[PBE+D3] eta-AuSn4 (Ccce, #68): lattice constant a = 6.581 Å, lattice constant b = 11.691 Å, lattice constant c = 6.534 Å; vs experiment: a = 6.547, b = 11.757, c = 6.496 Å (X-ray diffraction, on the paper's own axes)
[HSE] LaPO4 (P21/c): lattice constant a = 6.494 Å, lattice constant b = 7.102 Å, lattice constant c = 8.266 Å, cell angle β = 125.98 degrees; vs experiment: a = 6.839, b = 7.075, c = 6.508 Å (monazite, P21/n setting, powder XRD, on the paper's own axes)
[GGA-PBEsol] L12 LuPt3 (Pm-3m, #221): lattice constant a = 4.027 Å; vs experiment: a = 4.027 Å (diffraction)
[GGA-PBEsol] potassium triborate (KB3O5) (P21/c, #14): lattice constant a = 9.330 Å, lattice constant b = 6.667 Å, lattice constant c = 21.146 Å, cell angle β = 94.15 degrees